First-principles data

Ni4In5 [I4/mmm]
functional: hybrid DFT (HSE06)
volume: 16.7 Å3/atom

Lu2TeS [R-3m]
functional: hybrid DFT (HSE06)
volume: 23.3 Å3/atom

HfZrN2O [I4mm, #107]
functional: DFT (PBEsol)
volume: 17.4 Å3/atom

Ti3Ru5Al2 [P4/mmm]
functional: SevenNet-0 (machine-learned potential)
volume: 14.2 Å3/atom

LiNGeO [R-3, #148]
functional: hybrid DFT (HSE06)
volume: 13.5 Å3/atom

MnFe [Cmmm, #65]
functional: DFT (r2SCAN)
remark: doubtful: it relaxed to a cell whose proportions differ from the given one's by over 8%
volume: 12.7 Å3/atom

HfRhPtZn [I-4m2]
functional: PET-OMat-S (machine-learned potential)
volume: 15.9 Å3/atom

LaP2 [Fm-3m, #225]
functional: HSEsol
volume: 25.4 Å3/atom
experiment: LaP2 (Cc): volume = 22.77 Å³/atom (diffraction)

Sc10CoRu [P-1]
functional: DFT (PBEsol)
volume: 20.9 Å3/atom

CV2 [P-3m1, #164], -2.4% uniaxial strain along [0001]
functional: PET-MAD-S 1.6 (machine-learned potential)
volume: 10.6 Å3/atom
experiment: unstrained CV2 (Pbcn): volume = 10.99 Å³/atom (diffraction)

TiOsPb [Cmcm]
functional: DFT (PBEsol)
volume: 17.3 Å3/atom

C4H10O [P1, #1], at 3 GPa
functional: vdW-DF3-opt1
volume: 6.2 Å3/atom
experiment: C4H10O (P1) at ambient pressure: volume = 7.99 Å³/atom (110 K, diffraction)

PdSe2 [Pa-3], at 5 GPa
functional: r²SCAN+SOC
volume: 19.3 Å3/atom
experiment: PdSe2 (Pbca) at ambient pressure: volume = 21.20 Å³/atom (diffraction)

GeIn2S4 [I-4m2, #119]
functional: DFT (PBEsol)
volume: 21.0 Å3/atom

Sn3Ge2Si3 [P3m1, #156], at 3 GPa
functional: DFT (PBEsol)
volume: 24.6 Å3/atom

Mg2Zn2TeS3 [Cm]
functional: DFT (r2SCAN)
volume: 23.2 Å3/atom

Cu3SiTe4 [I-42m, #121]
functional: PET-OMat-S (machine-learned potential)
volume: 26.2 Å3/atom

Hf3SnO8 [Cmmm, #65]
functional: SevenNet-0 (machine-learned potential)
volume: 11.1 Å3/atom

Ni2Cu3In5 [P3m1]
functional: PET-OMat-S (machine-learned potential)
volume: 18.4 Å3/atom

MgCdZn4O6 [Cm, #8]
functional: hybrid DFT (HSE06)
volume: 12.7 Å3/atom

Hf3RuRh2 [P4/mmm, #123], at 16 GPa
functional: DFT (r2SCAN)
volume: 15.9 Å3/atom

RuIrO4 [Pmn21], +1.2% biaxial strain in the (001) plane
functional: DFT-LDA
volume: 10.2 Å3/atom

Sn4SiC3 [R3m, #160]
functional: PET-MAD-S 1.6 (machine-learned potential)
volume: 18.5 Å3/atom

Mg4CdZnS6 [P2/m, #10]
functional: SevenNet-l3i5 (machine-learned potential)
volume: 18.3 Å3/atom